Calculated properties

[r²SCAN] trigonal NaHf₃SnB₅ (sodium hafnium tin boride) (space group P3̄m1): mean atomic volume = 13.4 Å³/atom
[r²SCAN] rhombohedral RuRh₂ intermetallic (space group R3̄m): mean atomic volume = 13.7 Å³/atom
[r²SCAN+rVV10] Li4Zn2GaSbS8 (space group P1): mean atomic volume = 20.6 Å³/atom
[HSE06] zinc-blende BN: mean atomic volume = 5.8 Å³/atom [experimental value: volume = 5.91 Å³/atom (diffraction)]
[r²SCAN] rhombohedral Nb₂W₄Ni₆P₁₁S₂ (space group R3m), spin-restricted: mean atomic volume = 14.2 Å³/atom
[r²SCAN] Ca3Nb4O14 (space group R-3m): mean atomic volume = 13.6 Å³/atom
[r²SCAN] NaBa2Ca2B3N6 (space group C2/m): mean atomic volume = 15.5 Å³/atom
[r²SCAN] Ba2CdAs2 (space group Pmmn): mean atomic volume = 32.9 Å³/atom [experimental value: Ba2CdAs2 (Cmc21): volume = 32.18 Å³/atom (150 K, diffraction)]
[HSE06] tetragonal CdZn₁₉Sn₂₀N₄₀ (cadmium zinc tin nitride) (space group P4̄): mean atomic volume = 13.5 Å³/atom
[HSE06] orthorhombic La₃VO₆ (lanthanum vanadium oxide) (space group Cmc2₁): mean atomic volume = 15.9 Å³/atom
[r²SCAN+rVV10] TlLaSe2 (space group R-3m): mean atomic volume = 31.7 Å³/atom
[r²SCANh] triclinic IrTa₇Nb₇ReO₄₀ (space group P1): mean atomic volume = 17.7 Å³/atom
[r²SCAN+U] triclinic Y₃CuO₆ (yttrium copper oxide) (space group P1̄): mean atomic volume = 12.9 Å³/atom
[r²SCAN+U+rVV10] triclinic Na₇Fe₉O₁₈ (sodium iron oxide) (space group P1̄): mean atomic volume = 11.0 Å³/atom
[r²SCAN+rVV10] triclinic CuInMo₃I₈ (copper indium molybdenum iodide) (space group P1̄): mean atomic volume = 32.9 Å³/atom
[r²SCAN+rVV10] tetragonal Nb₄InBi intermetallic (space group P4mm): mean atomic volume = 21.1 Å³/atom
[r²SCAN+U] triclinic Cs₆InGaNb₈W₈O₄₈ (space group P1), spin-restricted: mean atomic volume = 15.8 Å³/atom
[r²SCAN+rVV10] monoclinic In₃SbAsP (space group Cm): mean atomic volume = 29.2 Å³/atom
[r²SCAN] monoclinic Na₃CuAg₂As₂ (sodium copper silver arsenide) (space group C2/m): mean atomic volume = 21.7 Å³/atom
[r²SCAN] orthorhombic CaCoB₂ (calcium cobalt boride) (space group Pnma): mean atomic volume = 11.5 Å³/atom
[r²SCAN] trigonal HfTaNbC₃ (hafnium tantalum niobium carbide) (space group P3m1): mean atomic volume = 11.6 Å³/atom
[r²SCAN] Pb2HfO6 (space group P2/c): mean atomic volume = 13.2 Å³/atom
[r²SCAN0] monoclinic MgTaNbO₆ (magnesium tantalum niobium oxide) (space group Cm): mean atomic volume = 11.2 Å³/atom
[r²SCAN] monoclinic Sc₂TiN₃ (scandium titanium nitride) (space group C2/m): mean atomic volume = 10.6 Å³/atom